Simulation summary

When CsKPdF6 (F-43m) (on the lattice of CsKNiF6) is calculated with DFT (LDA), the computed E_g (direct) is 2.214 eV. We ran HSE06@PBE on ordered Ga0.5Al0.5Sb (P-4m2) and found that its computed E_g (direct) is 0.926 eV. When InGe2SbSe5 (P3m1) is calculated with rev-vdW-DF2, the computed E_g (direct) is 0.519 eV. When NaBO2 (P21/c) is calculated with DFT-HSE06, the computed E_g (direct) is 5.957 eV. We ran HSE06+D3(BJ) on ordered Cd0.5Zn0.5SiO3 (R3) and found that its computed E_g (direct) is 4.684 eV. When greenockite (cadmium monosulfide) is calculated with DFT-HSE06, the computed E_g (direct) is 2.137 eV. When it is measured, the band gap is 2.42 eV (wurtzite, at Γ). We ran mBJ on yttrium monoaluminate (Imma) (on the lattice of LaAlO3) and found that its computed E_g (direct) is 5.434 eV. When w-indium mononitride (+1.6% biaxial strain in the (0001) plane) is calculated with DFT-PBE (remark: doubtful: the gap is so narrow that the bands may be crossed or inverted), the computed E_g (direct) is 0.061 eV. As measured, unstrained InN (P63mc) has a band gap of 0.7 eV (photoluminescence). When CsKHCl (P4mm) (+2.4% uniaxial strain along [001]) is calculated with GW (G0W0 from PBE), the computed E_g (direct) is 5.599 eV. When BaSnO2 (Cmc21) is calculated with HSE06@PBE, the computed E_g (direct) is 2.020 eV. When ordered Ge0.5Si0.5O2 (C2221) is calculated with HSE06@PBE, the computed E_g (direct) is 5.944 eV. We ran DFT-r2SCAN on In3GaP4 (Cm) and found that its computed E_g (direct) is 1.015 eV. Measurements on In0.75Ga0.25P (P63mc) find a band gap of 1.6 eV (nanostructure, 10 K, photoluminescence assigned to band-to-band emission). When ordered CsPbCl1.5Br1.5 (P-4m2) (at 2 GPa) is calculated with DFT-HSE06, the computed E_g (direct) is 1.978 eV. In the lab, CsPbCl1.5Br1.5 (alloy, Pnma) at ambient pressure shows a band gap of 2.6 eV (diffuse reflectance). When GeSi5 (C2/m) (-1% uniaxial strain along [010]) is calculated with revPBE, the computed E_g (direct) is 0.750 eV. We ran DFT-HSE06 on CaSnTi2O6 (P4/mmm) and found that its computed E_g (direct) is 2.790 eV. We ran HSE06@PBE on indium(II) telluride (P63/mmc) and found that its computed E_g (direct) is 0.850 eV. In the lab, InTe (P63/mmc) shows a band gap of 1.8 eV (film, 2 layers, scanning tunnelling spectroscopy). When Li4TaBiV2O12 (R3) (+2.4% biaxial strain in the (0001) plane, other dimensions held) is calculated with r2SCANh, the computed E_g (direct) is 2.628 eV. We ran HSE06@PBE on P-aurous bromide (-1% uniaxial strain along [100]) and found that its computed E_g (direct) is 2.398 eV. We ran DFT-PBE on ordered Sn0.25Ge0.25Si0.5O2 (Cmmm) (-0.8% biaxial strain in the (001) plane) and found that its computed E_g (direct) is 2.282 eV. We ran TPSS on ordered In0.25Ga0.75Se0.5S0.5 (P3m1) (-1.5% biaxial strain in the (0001) plane) and found that its computed E_g (direct) is 1.414 eV. When a two-dimensional (2D) nanosheet of AgP2BiSe6 (+3% biaxial strain in its plane) is calculated with DFT-PBE, the computed E_g (direct) is 1.470 eV. We ran HSE06@PBE on HfZr3O8 (P-4m2) and found that its computed E_g (direct) is 6.144 eV. We ran HSE06@PBE on PbGeSi2O8 (P3m1) and found that its computed E_g (direct) is 3.220 eV. When LaYAl2O6 (R32) is calculated with GW (G0W0 from PBEsol), the computed E_g (direct) is 6.966 eV.